Computed values

- PrPtIn [P-62m]: DFT-r2SCAN (remark: 4f moments left out) total magnetic moment per atom 0.0 μB per atom
- orthorhombic Rh5Sc [Cmmm]: r2SCAN+rVV10, from the optical spectrum Drude plasma frequency 5.00 eV
- monoclinic Zr8O3N [P2/m]: DFT-r2SCAN crystal density 6.88 g cm⁻³, energy relative to competing phases 17 meV per atom, E_coh per atom 6.72 eV per atom, total DOS at the Fermi energy 0.45 per eV per atom
- trigonal Sr2BaO3 [P-3m1]: DD-r2SCANH with spin-orbit coupling calculated band gap 5.3 eV
- spinel ZnGa2O4 [Fd-3m]: the Bethe-Salpeter equation (on r2SCAN's bands) E_b^BSE (lowest singlet exciton) 0.240 eV, singlet–triplet exchange splitting of the lowest exciton 19.2 meV, oscillator strength of the first bright exciton along its strongest polarization direction 1.6 per nm³, total oscillator strength f_tot of the first bright exciton 1.57 per nm³, energy of the first non-dark singlet exciton relative to the lowest singlet 0.000 meV, E(first bright exciton) − E(S_1) 0.000 meV
- tetragonal Ga3Co4V [I4/mmm], (114) face: DFT-r2SCAN workfunction 4.8 eV
- tetragonal Si2BAs [I-42d]: r2SCAN+rVV10 calculated minimum vertical gap between the valence and conduction bands 0.23 eV
- RbInTe2 [I4/mcm]: strained cells' levels (r2SCAN, without spin-orbit coupling) deformation potential constant E_1 for electrons 1.0 eV
- rhombohedral GaSc3S6 [R3]: evGW0 from r2SCAN minimum direct band gap (evGW0) 3.12 eV
- monoclinic Zr5MgN6 [C2/m]: isotropic Eliashberg theory in r2SCAN superconducting transition temperature from isotropic Eliashberg theory 6.6 K
- rhombohedral Co9Zr2Hf [R-3m], (11-23) face: DFT-r2SCAN surface energy σ 2.4 J/m^2
- Sr3Ru2O9 [P-1]: DFT-r2SCAN shear modulus of elasticity 30 GPa, modulus of elasticity 77 GPa
- BaTeS3 [Pnma]: r2SCAN+rVV10 average volume per atom 28 Å³/atom
- rhombohedral HfThN2 [R-3m]: G0W0 from r2SCAN G0W0 quasiparticle lifetime of electrons 2 eV above the Fermi level 8.2 fs, electron λ_inel (2 eV, G₀W₀) 4.5 nm, electron λ_inel (5 eV, G₀W₀) 0.7 nm, G0W0 quasiparticle lifetime of holes 2 eV below the Fermi level 4.3 fs, G0W0 hole inelastic mean free path at 2 eV 3.0 nm
- monoclinic Ag8Ba3 [C2/m]: DFT-r2SCAN average volume per atom 27 Å³/atom
- monoclinic AlCdAgTe3 [Cc]: at 0 K, r2SCAN maximum clamped Pockels coefficient r^S 7.58 pm/V, maximum clamped electro-optic figure of merit n³r 162.8 pm/V, best-direction ratio of clamped n³r to the dielectric constant along the field 15.81 pm/V
- Mn5O8 [C2/m], start: r²SCAN: spin-polarised G0W0 from r2SCAN energy separation from the CBM up to the lowest empty d state in one-shot GW on r2SCAN 0.00 eV
- 2H-molybdenum(IV) selenide [P63/mmc]: r2SCAN+rVV10 shear modulus of elasticity 35 GPa, modulus of elasticity 85 GPa
- monoclinic Ni4NaH8 [C2/m]: DFT-r2SCAN formation enthalpy -0.1 eV per atom
- orthorhombic Ga2Pd5Ge [Pbam]: DFT-r2SCAN imaginary part of the interband dielectric function averaged over 800–2500 nm 41.6, mean absorption cross section per unit volume of a small sphere in water at wavelengths from 700 to 1350 nm 6.1 μm² per μm³, mean absorption cross section per unit volume of a small sphere in water at wavelengths from 400 to 700 nm 21.1 μm² per μm³
- monoclinic CoY2Si2 [C2/m]: r2SCAN+rVV10 site magnetic moment (max.) 0.93 Bohr magnetons, μ_0M_s 0.16 T, abs((N_↑ − N_↓)/(N_↑ + N_↓)) at E_F 29 %, energy change from FM to the most stable non-FM ordering 7 meV per magnetic atom
- HgWO4 [C2/c]: r2SCANh (remark: without LO-TO splitting) highest-frequency Γ mode without LO–TO splitting 960 cm⁻¹ [expt.: highest zone-centre phonon = 924 cm⁻¹ (powder, Raman scattering at ambient pressure)]
- orthorhombic Sn3Pd2La3 [Cmcm], (170) face: DFT-r2SCAN surface energy σ 0.9 J/m^2
- tetragonal Mn4OF6 [P42/nmc]: r2SCAN+U total magnetic moment per atom 0.0 μB per atom